DFT results

Bi1 Ge2 Sb1 Te5 (Cm, no. 8), neutral Sb on the Bi site (Sb_Bi), relative to the pure elements, supercell of 36 atoms / PBEsol / defect formation energy: 0.16 eV
(110) sodium carbide surface (I4_1/acd, no. 142), 9.6 Å thick / HSE06@PBE / ionization potential: 5.83 eV
(110) Ge2 Si2 Ti1 Zr1 surface (F222, no. 22), 4.4 Å thick / PBE / surface energy: 1.56 J/m²
W3Mo2 (C2/m), (100) surface, 19.2 Å film / EAM (force field) / surface energy: 3.01 J/m²
Ba2YInSe5 (Cmc21) / PBEsol / volume: 29.0 Å³ per atom [experiment: volume 29.37 Å³/atom (153 K, diffraction)]
La4 O8 Pb1 Sr1 (Amm2, no. 38) / BLYP / theoretical band gap: 3.09 eV
Cu1 Ni1 Se2 (P3m1, no. 156), neutral Ni vacancy (V_Ni) (next to 3 Ni and 3 Se), supercell size: 36 atoms / r2SCAN / mean outward shift of the defect site's first shell of neighbours: 0.082 Å / largest shift of a host atom: 0.193 Å
Al1 As1 In1 Sb1 (Pmm2, no. 25) / PBE / volume: 29.6 Å³ per atom
(010) α-zirconium monosilicide surface, 5.7 Å thick / PBE / density of states within about 0.2 eV of the Fermi level: 0.419 states/eV per atom
(10-10) tantalum mononitride surface (P6_3/mmc, no. 194), 7.6 Å thick / LDA / density of states within about 0.2 eV of the Fermi level: 0.484 states/eV per atom
C4 Ta1 Zr3 (R-3m, no. 166), neutral Zr vacancy (V_Zr) (site 1 of 2), supercell size: 32 atoms / PBE / density of states within about 0.4 eV of the Fermi level: 0.260 states/eV per atom
(100) Ba1 Cd1 F1 P1 surface (P4/nmm, no. 129), 10.9 Å thick / r2SCAN / mean distance to the nearest neighbour: 2.590 Å / distance between the film's outermost nuclei: 8.814 Å / shortest distance between two atoms: 2.489 Å